Simulation summary

1. Ni₄Au₃Ag₂Sn₃ (P3̄m1, no. 164): PBEsol volume 15.6 Å³ per atom
2. ordered Ge₀.₂₅Si₀.₇₅O₂ (R3m, no. 160): PBEsol volume 18.3 Å³ per atom
3. PtMgO₂ (R3̄m, no. 166): PBEsol volume 11.2 Å³ per atom
4. BaPbRu2O6 (I-42m): SevenNet-l3i5 (machine-learned potential) volume 13.1 Å³ per atom
5. TiAl3-type NbGa₃, at 5 GPa: PBE volume 15.5 Å³ per atom; vs measured: NbGa3 (I4/mmm) at ambient pressure: volume = 15.69 Å³/atom (diffraction)
6. ZrTa₅C₆ (P3̄m1, no. 164), +1% uniaxial strain along [11-20]: PBEsol volume 11.3 Å³ per atom
7. CoNi₃Ge₂Si₂ (Pm, no. 6), +1.5% biaxial strain in the (001) plane: PBEsol volume 12.5 Å³ per atom
8. Li₃BiO₄ (Pmn2₁, no. 31): RPBE volume 13.4 Å³ per atom
9. SrCdZnAs₂ (P3m1, no. 156), +2% biaxial strain in the (0001) plane: r²SCAN+D4 volume 24.6 Å³ per atom
10. NiPtCu (P3m1, no. 156): PBE volume 13.1 Å³ per atom
11. SrCaPt3O8 (R3m): PET-OMAD-S (machine-learned potential) volume 13.6 Å³ per atom
12. ordered Hf₀.₅Zr₀.₅Ta₀.₅Nb₀.₅O₄ (Cmm2, no. 35), +1% uniaxial strain along [100]: r2SCAN volume 12.4 Å³ per atom
13. Ba₂VNiO₆ (P4/mmm, no. 123): PET-OMat-S (machine-learned potential) volume 13.1 Å³ per atom
14. Mg₃AsBi (Cmme, no. 67), at 2 GPa: PET-OMat-S (machine-learned potential) volume 26.2 Å³ per atom
15. PbSe (P63/mmc): MACE-MPA-0 (machine-learned potential) volume 37.0 Å³ per atom; vs measured: PbSe (Fm-3m): volume = 28.67 Å³/atom (298 K, diffraction)
16. SnSi3 (P3m1): PET-OMat-S (machine-learned potential) volume 23.9 Å³ per atom